Computed values

Pt4Ti4SiGe3 [P-43m] was studied in DFT-LDA, where its ΔHf equals -0.92 eV/atom.
Pt2FeMg [P4/mmm] was studied in r²SCAN, where its magnetization M equals 0.93 μB/atom.
Within HSE, AuAgBaF6 [C2] is found to have a calculated Eg^dir of 2.731 eV.
Within DFT-LDA, cubic double perovskite TaAlSr2O6 (at 4 gigapascals) is found to have a volume per atom of 11.2 Å³/atom.
Within GGA-PBEsol, InAg [P4/nmm] is found to have a calculated band gap of 0.00 eV.
PtRhRu2 [P2/m] was studied in SevenNet-l3i5 (machine-learned potential), where its min. optical phonon freq. at Γ (imag. as negative) equals 37.57 cm⁻¹.
Sn4SSeTe2 [R-3m] (at 1.5 gigapascals) was studied in r²SCAN, where its length of lattice vector a equals 4.310 angstrom, its c lattice constant equals 41.90 angstrom, its crystallographic density Dx equals 6.216 g/cm³, its average nearest-neighbor distance ⟨dNN⟩ equals 2.999 angstrom, its shortest S–neighbor distance in the first coordination shell equals 2.916 angstrom and its first-shell S bond distance (max.) equals 2.916 angstrom.
Within HSE06+BSE, anatase TiO2 [I41/amd] is found to have an index of refraction n at a wavelength of 589 nm accounting for electron-hole attraction of 2.540. In the lab, TiO2 (I41/amd) shows a refractive index of 2.6 (anatase, at 589 nm, single listed index).
Within GGA-PBEsol, Ta2RuAl3 [R-3m] is found to have a B0 of 192 GPa.
Within PET-OMat-S (machine-learned potential), NiPt2W [I-4m2] is found to have a volume per atom of 14.4 Å³/atom.
ZrNaO3 [C2/m] was studied in r²SCAN, where its average distance from Na to its 7 nearest neighbors equals 2.630 angstrom.
Within evGW@r2SCAN, BaSbO3 [R-3] ((11-20)-plane biaxial strain: -2.25%) is found to have a calculated Eg^dir of 3.154 eV. When unstrained BaSbO3 (breathing-distorted cubic perovskite, Fm-3m) is measured, the smallest direct gap is 2.54 eV (powder, 300 K, diffuse reflectance spectroscopy).
Within r²SCAN, Ca3NF3 [Pm-3m] is found to have a length of lattice vector a of 4.792 angstrom, a crystallographic density Dx of 2.886 g/cm³ and an average nearest-neighbor distance ⟨dNN⟩ of 2.396 angstrom.
Within HSE, SnZnAg2Se3S [Cm] is found to have an effective mass of electrons of 0.12 m₀.
Zn2Hg3CdSe6 [Cm] was studied in HSE, where its hole effective mass (harmonic mean over directions) equals 0.144 m₀ and its mixing energy relative to Hg2ZnSe3 and Cd2ZnSe3 in the P3m1 structure equals 0.905 meV atom⁻¹.
Mg2Si [Fm-3m] was studied in HSE (remark: without LO-TO splitting), where its ω_max(Γ) equals 282 cm⁻¹. Experimentally, it has a highest zone-centre phonon of 267 cm⁻¹ (at 300 K).
Zr2VSe2S4 [C2/m] was studied in r2SCAN+D3(BJ), where its calculated band gap equals 0.00 eV.
Within r²SCAN, InZnZr2 [I4/mmm] is found to have a calculated band gap of 0.00 eV.
Within r²SCAN, CuSi [Immm] (at 2.5 GPa) is found to have a density of electronic states g(E) within roughly 0.2 eV on either side of the Fermi level of 0.239 states/eV per atom and a Fermi-surface average of vF of 8.578 10⁵ m/s.
Within PBEsol+D3(BJ), SnCdCu2Se2Te2 [Fmm2] is found to have a density of electronic states g(E) within roughly 0.4 eV on either side of the Fermi level of 0.131 states/eV per atom.
Within r2SCAN0, Hg3Pb2Te5 [I-4m2] (lattice fixed to that of Cd2Hg3Te5) is found to have a calculated band gap of 1.46 eV.
Ga4InPAs4 [R3m] (at 3 gigapascals) was studied in r²SCAN (remark: without LO-TO splitting), where its ω_max(Γ) equals 377 cm⁻¹.
Within GGA-PBEsol, PbCaSr2Te4 [P2/m] (+1% [001] uniaxial strain) is found to have a min. optical phonon freq. at Γ (imag. as negative) of 39.55 cm⁻¹, a mean clamped-ion dielectric constant of 8.145 and a mean long-wavelength refractive index of 2.854.
Nb2W [P-3m1] was studied in HISS, where its volume per atom equals 17.0 Å³/atom.